Computed values

Ba2CaRuS6 (I4/m) by SevenNet-l3i5 (machine-learned potential) => heat of formation -1.2 eV atom⁻¹
orthorhombic ZnAgCl3 (Cmc21, No. 36) by LDA (remark: doubtful: it includes the strain energy of another functional's geometry) => heat of formation -0.9 eV atom⁻¹
tetragonal Co2ReTi3 (P4/mmm, No. 123) by PET-OMat-S (machine-learned potential) => V/N 14 Å³/atom
tetragonal Ta2HfO4 (I41/amd, No. 141) by GGA-PBEsol (remark: doubtful) => electronic density of states near the Fermi level (within about 0.4 eV) 0.340 states/eV per atom
chalcopyrite BeGeN2 by PET-OMat-S (machine-learned potential) => second-order elastic constant C44 183.8 GPa, Poisson's ratio (Voigt–Reuss–Hill average) 0.207, polycrystalline longitudinal elastic wave velocity v_l 8.803 km/s, v_t (polycrystal) 5.353 km/s, elastic Debye temperature θ_D 833.7 K
high-pressure clinoenstatite (MgSiO3) (C2/c), -2.25% biaxial strain in the (001) plane, other dimensions held by HSE => theoretical energy band gap 6.9 eV [measured: unstrained MgSiO3 (enstatite, Pbca): band gap = 8.8 eV (300 K, normal-incidence specular reflectance)]
chalcopyrite zinc silicon arsenide by HISS => theoretical direct band gap 2.027 eV [measured: smallest direct gap = 2.13 eV (chalcopyrite, 300 K, A transition, pseudodirect material)]
rhombohedral Al5N2P3 (R3m, No. 160), ε = -2.4% along [11-20], all other strain components zero by r²SCAN => lowest zone-center optical phonon frequency (negative if imaginary) 77.14 1/cm
tetragonal InGaBaS4 (P4/nbm, No. 125) by M06-2X => theoretical direct band gap 6.178 eV
orthorhombic Ni2Mo3Ta (Fmm2, No. 42) by BEEF-vdW => V/N 15 Å³/atom
monoclinic As2SO6 (C2/c, No. 15) by LDA => V/N 12 Å³/atom [measured: As2SO6 (P21212): volume = 14.12 Å³/atom (diffraction)]
rhombohedral niobium disulfide (NbS2) (R3m, No. 160), keeping the NbSe2 lattice by LDA (VWN) => electronic density of states near the Fermi level (within about 0.2 eV) 1.090 states/eV per atom, average Fermi velocity 1.847 10⁵ m/s
rhombohedral TaTi7C4 (R3m, No. 160) by TM => electronic density of states near the Fermi level (within about 0.4 eV) 0.570 states/eV per atom
monoclinic B3PAsSb (Cm, No. 8) by GGA-PBEsol (remark: without LO-TO splitting) => ω_max(Γ) 763 1/cm
tetragonal RuIrW2 (P4/mmm, No. 123) by r²SCAN => room-temperature resistivity 12 μΩ·cm
tetragonal Au2Ti (I4/mmm, No. 139) by HISS => electronic density of states near the Fermi level (within about 0.2 eV) 0.237 states/eV per atom, spin polarization near E_F 1.21 %, largest single-site spin moment (m_max) 0.956 Bohr magnetons
tetragonal MgCs2I2Cl2 (I4/mmm, No. 139) by r²SCAN+D3(BJ)-ATM => lowest zone-center optical phonon frequency (negative if imaginary) 37.84 1/cm, average high-frequency dielectric constant 3.032, static refractive index n(0) averaged over directions 1.741, birefringence Δn (n_e − n_o) 0.013
tetragonal ordered ZnS0.5Se0.5 (I-42d, No. 122), +1% (110) biaxial strain by Stillinger-Weber (force field) (remark: without LO-TO splitting) => ω_max(Γ) 438 1/cm
cubic Mn4ZrTa (F-43m, No. 216), keeping the HfZrMn4 lattice by HSE (remark: doubtful; without LO-TO splitting) => ω_max(Γ) 328 1/cm
rhombohedral Zn2Be3SeTe4 (R3m, No. 160), uniaxial strain ∥ [11-20]: -2.25% by HSE => theoretical energy band gap 2.1 eV
tetragonal SnAg2Mg (P4/mmm, No. 123) by LDA => electronic density of states near the Fermi level (within about 0.2 eV) 0.292 states/eV per atom
AlB2-type chromium diboride (P6/mmm, No. 191), [1-100], [11-20] shear strain component = +2.25% by LDA => net magnetization 0.0 μB/atom
Na2CdBr4 (Cmmm) by GGA-PBEsol => bulk elastic modulus 15 GPa
MoAu2Cu (P4mm) by HSE => electronic density of states near the Fermi level (within about 0.2 eV) 0.427 states/eV per atom
cubic MoVTa2 (Fm-3m, No. 225) by MACE-MPA-0 (machine-learned potential) (remark: without LO-TO splitting) => ω_max(Γ) 203 1/cm
tetragonal Pb2CsF5 (I4/mmm, No. 139), uniaxial strain ∥ [100]: +1.6% by WC => V/N 19 Å³/atom
Ti3SeS (Cmcm) by PET-OMat-S (machine-learned potential) => arithmetic mean of the Voigt and Reuss shear moduli 25.25 GPa, E_VRH 64.17 GPa, Poisson's ratio (Voigt–Reuss–Hill average) 0.271, polycrystalline longitudinal elastic wave velocity v_l 4.205 km/s, v_t (polycrystal) 2.358 km/s, elastic Debye temperature θ_D 294.8 K
ZrRuIrSi2 (I-4m2) by GGA-PBEsol => room-temperature resistivity 23 μΩ·cm
Ti2CuAl (Amm2), on the lattice of Sc2CuAl by r²SCAN => theoretical energy band gap 0.0 eV
CaAgPO4 (I-4) by r²SCAN+D3(BJ) => V/N 16 Å³/atom
hexagonal SrCa2I6 (P-62m, No. 189) by r²SCAN => lowest zone-center optical phonon frequency (negative if imaginary) -80.30 1/cm
cubic TaSnF6 (Fm-3m, No. 225), keeping the FeTaF6 lattice by GGA-PBEsol (remark: without LO-TO splitting) => ω_max(Γ) 774 1/cm